DFT results

Q: What does PBEsol give for Cs2LaAgBr6 (space group Fm-3m)?
A: The atomic volume is 36.4 Å³ per atom.

Task: estimate the PET-MAD-S 1.6 (machine-learned potential) result for Sc₂N (space group P6₃mc, no. 186) (+1.2% biaxial strain in the (11-20) plane).
Answer: atomic volume 16.2 Å³ per atom

Q: What does HISS give for Y₄GaN₅ (space group C2/m, no. 12)?
A: The calculated lowest direct band-gap energy E_dir is 2.682 eV and the directionally averaged hole effective mass (harmonic mean) is 0.562 m₀.

Task: estimate the PBEsol result for orthorhombic BaPbO₃.
Answer: lattice parameter a 6.022 angstrom, lattice parameter b 8.513 angstrom, unit-cell parameter c 6.112 angstrom, density 8.322 g/cc, mean nearest-neighbor separation 2.270 angstrom and avg. distance from Pb to its 6 NNs 2.176 angstrom
Experiment gives it a = 6.02, b = 6.063, c = 8.501 Å (orthorhombic distorted perovskite, ceramic, 300 K, Ibmm setting, X-ray powder diffraction, on the paper's own axes). Experiment gives BaPbO3 (perovskite, Pm-3m) a density of 8.3 g/cm³.

Task: estimate the vdW-DF3-opt1 result for Ba6ZrSe8 (space group Fm-3m).
Answer: atomic volume 35.8 Å³ per atom

Q: What does HSE06 give for MgZn2Se2Te (space group P3m1)?
A: The calculated lowest direct band-gap energy E_dir is 1.425 eV.

Task: estimate the BEEF-vdW result for Ni₂ZnSb (space group Fm-3m, no. 225).
Answer: lowest zone-centre optic mode frequency (negative when imaginary) 113.2 cm^-1

Q: What does HSE06+D3(BJ) give for HfSe₃ (space group P2₁/m, no. 11) (-1.5% biaxial strain in the (001) plane) (remark: doubtful: the result may have an error that comes from the set-up or the analysis)?
A: The calculated energy gap is 0.19 eV.
When unstrained HfSe3 (ZrSe3 type, P21/m) is measured, the optical gap is 1.02 eV (diffuse reflectance spectroscopy).

Q: What does r2SCAN give for AgGa₃P₂Se₂ (space group P-4m2, no. 115) (remark: doubtful)?
A: The mean phonon thermal conductivity κ_ph at a temperature of 300 K is 2.301 W/m-K, the phonon thermal conductivity κ_ph in the plane normal to c at 300 K is 2.994 W/m-K, the κ_L along the c axis at 300 K is 0.916 W/m-K and the κ_l,avg (300 K, no isotope scattering) is 2.327 W/m-K.

Q: What does HSE06 give for RbAgSe (space group P6₃/mmc, no. 194) (on the lattice of KAgSe)?
A: The calculated lowest direct band-gap energy E_dir is 1.227 eV.

Q: What does DD-r²SCANH+SOC give for Ga4Te5S (space group Cm)?
A: The calculated energy gap is 1.66 eV.

Q: What does PET-OMat-S (machine-learned potential) give for Na3La2AcTe6 (space group C2/m)?
A: The heat of formation is -1.41 eV per atom.